Calculated properties

Calculations on Ge substituting for Sb (Ge_Sb) in cuprostibite (dicopper antimonide) (1/8 substitution) with DFT-PBE yield a density of states within about 0.4 eV of the Fermi level of 0.311 states/eV per atom. Calculations on the (112̄0) Ga₅P₂As₂Sb surface [R3m] (4.1 Å thin film) with DFT-PBE yield a calculated smallest direct gap of 1.723 eV. With MEAM (force field), we obtain for the (100) MoSi2-type FeAl₂ surface [I4/mmm] (5.9 Å thin film) a surface energy of 1.5 J/m2. Calculations on a neutral vacancy on the Ti sublattice (V_Ti) (site 3 of 3) in HfTi₅N₆ [P2/m] (24-atom supercell) with LAK yield a density of states within about 0.4 eV of the Fermi level of 0.349 states/eV per atom. Calculations on Ni substituting for Fe (Ni_Fe) (12-fold site) in diiron arsenide [P4/nmm] (1/16 substitution) with DFT-PBEsol yield a substitution energy of -0.2 eV. With WC, we obtain for the (112̄0) SrZrO₂ surface [R3m] (7.3 Å thin film) an ionization energy of 2.6 eV. Calculations on BaSrZr₂O₆ [Fm3̄m] with MACE-MPA-0 (machine-learned potential) yield a formation energy of -3.4 eV/atom. Calculations on a free-standing 2D crystal of α-tin monoxide [P4/nmm] (4-layer slab) with DFT (LDA) yield a calculated smallest direct gap of 1.582 eV. As measured, bulk SnO (P4/nmm) has a smallest direct gap of 2.5 eV. Calculations on galena (PbS) [Fm-3m] with PET-MAD-S 1.6 (machine-learned potential) yield a volume of 27 Å³/atom. Experiment gives it a volume of 25.86 Å³/atom (120 K, diffraction). With DFT-PBE, we obtain for rock-salt potassium hydride a volume of 23 Å³/atom. Experiment gives it a volume of 23.15 Å³/atom (diffraction). With DFT-PBEsol, we obtain for the (100) surface of TaNbN [P4/nmm] (6.3 Å film) a work function of 3.7 eV. With HSE06@PBE, we obtain for a neutral O self-interstitial (Oᵢ) in Ga₂Al₂GeO₈ [C2/m] (39-atom supercell) a calculated widest gap near the Fermi level of 4.734 eV and a calculated gap between filled and empty levels of 4.734 eV. Calculations on the (001) AgCu surface [C2/m] (12.9 Å thin film) with vdW-DF-C09 (remark: doubtful: it includes the strain energy of another functional's geometry) yield a surface energy of 1.6 J/m2. With PBE+D3(BJ), we obtain for a free-standing 2D crystal of 1T-hafnium diselenide (4-layer slab) an electron affinity of 5.1 eV. Calculations on GeSiO₄ [P2₁] with PET-OMat-S (machine-learned potential) yield a volume of 15 Å³/atom. Calculations on the (001) FeB-type manganese monoboride surface [Pnma] (8.2 Å thin film) with DFT-r2SCAN yield a net magnetic moment of 1.2 μB/atom. With DFT-HSE06, we obtain for a free-standing 2D crystal of GeTiO₃ [R3̄] (1 ML) an electron affinity of 3.5 eV. Calculations on alpha-GeS [Pnma] with DFT-PBEsol yield a calculated widest gap near the Fermi level of 0.774 eV and a calculated gap between filled and empty levels of 0.774 eV. Experimentally, GeS (Pnma) has a band gap of 1.65 eV (orthorhombic, direct). With DFT-PBE, we obtain for the (112̄0) Pb₄SnSeTe₄ surface [R3m] (6.9 Å thin film) an electron affinity of 4.0 eV. With DFT-r2SCAN, we obtain for the (100) copper germanium telluride surface [Imm2] (8.5 Å thin film) (remark: doubtful) a density of states within about 0.2 eV of the Fermi level of 0.240 states/eV per atom. Calculations on the (110) surface of chalcopyrite BeSiAs2 [I-42d] (15.1 Å film) with DFT-PBEsol yield an electron affinity of 4.8 eV. With DFT-HSE06, we obtain for the (010) scandium(III) selenide surface [Pnma] (5.7 Å thin film) an ionization energy of 6.4 eV. With DFT-r2SCAN, we obtain for ZrGeSi [F222] (remark: doubtful: it includes the strain energy of another functional's geometry) a formation energy of -0.5 eV/atom. With DFT-r2SCAN, we obtain for the (111) surface of delta-TiH2 [Fm-3m] (15.3 Å film) a density of states within about 0.2 eV of the Fermi level of 0.610 states/eV per atom.